First-principles data

Calculations on orthorhombic ZrSi2CGe2 (Imm2) (+3% (100) biaxial strain) with PET-OMat-S (machine-learned potential) (remark: without LO-TO splitting) yield a highest Γ-point phonon frequency of 739 cm^-1.
With DFT-HSE06, we obtain for tetragonal platinous sulfide (under uniaxial strain of -1.5% in the [100] direction) (remark: without LO-TO splitting) a highest Γ-point phonon frequency of 482 cm^-1.
Calculations on SrCa3Ge4 (Cm) (-1% uniaxial strain along [100]) with DFT-PBEsol (remark: without LO-TO splitting) yield a highest Γ-point phonon frequency of 215 cm^-1.
Calculations on monoclinic Sr2TiZrO6 (C2/m) with HISS (remark: without LO-TO splitting) yield a highest Γ-point phonon frequency of 861 cm^-1.
Calculations on Se4O9 (R-3) with r²SCAN+D3(BJ) (remark: without LO-TO splitting) yield a highest Γ-point phonon frequency of 855 cm^-1.
Calculations on Al8P4As3Sb (P3m1) with DFT-r2SCAN (remark: without LO-TO splitting) yield a highest Γ-point phonon frequency of 466 cm^-1.
With MACE-MPA-0 (machine-learned potential), we obtain for hexagonal LaCu2Al3 (P6/mmm) (remark: without LO-TO splitting) a highest Γ-point phonon frequency of 340 cm^-1.
Calculations on monoclinic Ag3AlGa2O6 (C2/m) with DFT-r2SCAN (remark: without LO-TO splitting) yield a highest Γ-point phonon frequency of 684 cm^-1.
With DFT-PBEsol, we obtain for cubic Ba2IrNiO6 (Fm-3m) (remark: without LO-TO splitting) a highest Γ-point phonon frequency of 679 cm^-1.
Calculations on rhombohedral Hg4ZnS4Se (R3m) with Stillinger-Weber (force field) (remark: without LO-TO splitting) yield a highest Γ-point phonon frequency of 406 cm^-1.
Calculations on Ti3V3C4Si2 (P3m1) with PET-OMAD-S (machine-learned potential) (remark: without LO-TO splitting) yield a highest Γ-point phonon frequency of 694 cm^-1.
With DFT-HSE06, we obtain for orthorhombic YLiSSe (Cmm2) (remark: without LO-TO splitting) a highest Γ-point phonon frequency of 367 cm^-1.
With PET-OMat-S (machine-learned potential), we obtain for hexagonal titanium diarsenide (P6422) (remark: without LO-TO splitting) a highest Γ-point phonon frequency of 230 cm^-1.
With HSE06+D3, we obtain for rhombohedral Cu2TeBr6 (R-3) (under uniaxial strain of +2.4% in the [1-100] direction) (remark: without LO-TO splitting) a highest Γ-point phonon frequency of 193 cm^-1.
With DFT-PBEsol, we obtain for rhombohedral InAl4N2As3 (R3m) (keeping the InAl4N2P3 lattice) (remark: without LO-TO splitting) a highest Γ-point phonon frequency of 722 cm^-1.
Calculations on orthorhombic Ti2Cr (Cmcm) (under uniaxial strain of +1.2% in the [010] direction) with DFT-r2SCAN (remark: without LO-TO splitting) yield a highest Γ-point phonon frequency of 277 cm^-1.
With PET-OMat-S (machine-learned potential), we obtain for rhombohedral LuScCS (R3m) (remark: without LO-TO splitting) a highest Γ-point phonon frequency of 507 cm^-1.
With rVV10, we obtain for monoclinic TiSn3Se8 (P2/m) (remark: without LO-TO splitting) a highest Γ-point phonon frequency of 242 cm^-1.
Calculations on orthorhombic Cd5SSe3Te (Imm2) with PET-OMat-S (machine-learned potential) (remark: without LO-TO splitting) yield a highest Γ-point phonon frequency of 240 cm^-1.
With DFT-r2SCAN, we obtain for monoclinic Ga4N2PAs (Pm) (remark: without LO-TO splitting) a highest Γ-point phonon frequency of 582 cm^-1.
Calculations on Ti3CO8 (P1) with SevenNet-0 (machine-learned potential) (remark: without LO-TO splitting) yield a highest Γ-point phonon frequency of 1131 cm^-1.
Calculations on Mg5Ag3 (Cmmm) with PET-OMat-S (machine-learned potential) (remark: without LO-TO splitting) yield a highest Γ-point phonon frequency of 307 cm^-1.
With DFT-PBEsol, we obtain for BaSrZnAs2 (Cmc21) (remark: without LO-TO splitting) a highest Γ-point phonon frequency of 188 cm^-1.
With r²SCAN+D3(BJ), we obtain for γ-elemental nitrogen (external pressure of 2 GPa) (remark: without LO-TO splitting) a highest Γ-point phonon frequency of 2420 cm^-1. Experimentally, N2 (Pa-3) at ambient pressure has a highest zone-centre phonon of 2328 cm⁻¹ (Raman).
Calculations on rhombohedral ScAlPAs (R3m) with DFT-r2SCAN (remark: without LO-TO splitting) yield a highest Γ-point phonon frequency of 422 cm^-1.
With DFT-HSE06, we obtain for monoclinic VNi (P21/m) (under uniaxial strain of +0.8% in the [010] direction) (remark: without LO-TO splitting) a highest Γ-point phonon frequency of 302 cm^-1.
With CHGNet 0.3.0 (machine-learned potential), we obtain for orthorhombic Co4AlIn2Ge (Pmmm) (+4.5% equibiaxial strain in (001), other strain components zero) (remark: without LO-TO splitting) a highest Γ-point phonon frequency of 241 cm^-1.
Calculations on rhombohedral RaAl2Br6 (R3) with rVV10 (remark: without LO-TO splitting) yield a highest Γ-point phonon frequency of 437 cm^-1.
Calculations on CdHe2HfF6 (Fm-3m) with DFT-r2SCAN (remark: doubtful: two programs disagree under PBEsol; without LO-TO splitting) yield a highest Γ-point phonon frequency of 656 cm^-1.
Calculations on rhombohedral GaAlSb2 (R3m) with DFT-r2SCAN (remark: without LO-TO splitting) yield a highest Γ-point phonon frequency of 328 cm^-1.
With DFT-r2SCAN, we obtain for trigonal Al3BP3Sb (P3m1) (external pressure of 4 GPa) (remark: doubtful: the k-mesh, or the interpolation on it, may be too coarse; without LO-TO splitting) a highest Γ-point phonon frequency of 562 cm^-1.
Calculations on Ga7PSb6 (I-4m2) with SevenNet-0 (machine-learned potential) (remark: without LO-TO splitting) yield a highest Γ-point phonon frequency of 279 cm^-1.